| Formula | Space group | experiment | Theory | Result |
|---|---|---|---|---|
| TiO₂ | Pbcn, orthorhombic | TiO2 (P42/mnm): bulk modulus = 213 GPa (Hill average of measured elastic constants) | r2SCAN | B 206 GPa |
| In5Bi6 | Immm | - | r²SCAN+rVV10 | DOS(EF) 0.47 per eV per atom |